Calculated properties

GaBP2 [P-4m2], on the lattice of InBP2; revPBE; calculated band gap 0.38 eV
TaW₃S₈ [No. 187]; DFT (PBE) (remark: doubtful: it includes the strain energy of another functional's geometry); energy of formation -0.85 eV/atom
rock-salt sodium fluoride, under 8 GPa pressure; rSCAN; volume 10.9 Å³/atom; vs expt.: NaF (Fm-3m) at ambient pressure: volume = 12.44 Å³/atom (303 K, diffraction)
InTl₄AlSb₆ [No. 8]; r2SCAN+rVV10 (remark: doubtful: it includes the strain energy of another functional's geometry); energy of formation 0.04 eV/atom
SrCaTi₂O₆ [No. 123], constrained to the SrCaZr₂O₆ lattice; DFT (PBE); calculated band gap 1.48 eV
Zr₃Si₃N₈ [No. 146], (0001) plane strained biaxially by -1.2%; DFT (PBEsol); calculated band gap 2.47 eV
cubic SrTiO3 [Pm-3m]; DFT (PBEsol) (remark: doubtful); lowest optical phonon at the zone centre (negative if imaginary) -61.68 cm⁻¹
wurtzite ZnO [P63mc], -1% uniaxial strain along [11-20]; DFT (PBE); volume 12.4 Å³/atom; vs expt.: unstrained ZnO (P63mc): volume = 11.90 Å³/atom (293 K, diffraction)
Li₄Au₂SiSn [No. 160]; r2SCAN meta-GGA; calculated band gap 0.00 eV
Sr₂SbTaO₆ [No. 87]; SevenNet-0 (machine-learned potential); lowest optical phonon at the zone centre (negative if imaginary) -115.0 cm⁻¹
ZrSnSe₄ [No. 74], (100) plane strained biaxially by +1%; DFT (PBEsol); calculated band gap 0.00 eV
SnSi₁₁ [No. 115], (001) plane strained biaxially by +1%; HSE06 hybrid DFT; calculated band gap 0.82 eV
Cs₂NaNiF₆ [No. 225]; DFT (PBEsol); lowest optical phonon at the zone centre (negative if imaginary) -212.3 cm⁻¹
CdZnSeTe [No. 156]; DFT (PBE); energy of formation -0.42 eV/atom
Li₂TaVS₆ [No. 146]; DFT (PBEsol); hole mass (harmonic mean over directions) 0.588 m_e
Ca₂CdCuS₄ [No. 123]; PET-OMAD-S (machine-learned potential) (remark: without LO-TO splitting); top optical phonon 328 cm-1
ZnPb₃ [No. 194]; DFT (PBE); energy of formation 0.12 eV/atom
MoSe₂ (molybdenum(IV) selenide), freestanding sheet, constrained to the MoS₂ lattice; DFT-LDA; mean distance to the nearest neighbour 2.485 Å; height between the outermost atoms 3.420 Å; mean distance from the Se site to its 3 nearest neighbours 2.485 Å
hcp Ir [P63/mmc], -1% biaxial strain in the (0001) plane; GFN1-xTB (tight binding); lowest optical phonon at the zone centre (negative if imaginary) 65.69 cm⁻¹
wurtzite magnesium monosulfide [No. 186]; PET-OMat-S+D3(BJ) (machine-learned potential); volume 22.2 Å³/atom; vs expt.: MgS (Fm-3m): volume = 17.61 Å³/atom (diffraction)
NaCl-type hafnium(IV) carbide; DFT (PBEsol); density of states at the Fermi level 0.151 states/eV per atom; mean Fermi velocity 5.982 10⁵ m/s
AlBi₂FeO₆ [No. 146]; PET-OMat-S (machine-learned potential); bulk modulus 116 GPa
Ho5Co18Ni3B4 [P6/mmm]; DFT (PBE); lattice constant a 4.965 Å; lattice constant c 17.61 Å
PbZrO3 [Amm2], at 1.5 GPa; r2SCAN meta-GGA; calculated smallest direct gap 3.315 eV